Simulation summary

At the r²SCAN level, the (10-11) surface of Ti4GeC3 MAX phase shows a surface energy of 2.26 J/m2.

At the r²SCAN level, double perovskite strontium aluminum tantalate in Fm-3m shows a depth of the self-trapped electron's level of 1.37 eV and an electron self-trapping energy of 0.38 eV.

At the the study of doping limits (r2SCAN, against HSE06's band edges) level, Cu2ZnSiSe4 in Pmn21 shows a n-type doping limit below the conduction-band bottom of 1.05 eV and a p-type doping limit above the valence-band top of 0.03 eV.

According to HSE, baddeleyite-type niobium oxynitride has a calculated least direct gap of 2.89 eV and a calculated band gap with spin-orbit coupling of 2.76 eV. In experiments on NbON (P21/c), the band gap is 2.1 eV (film) and the optical gap is 2.1 eV (at an unstated temperature, on a film).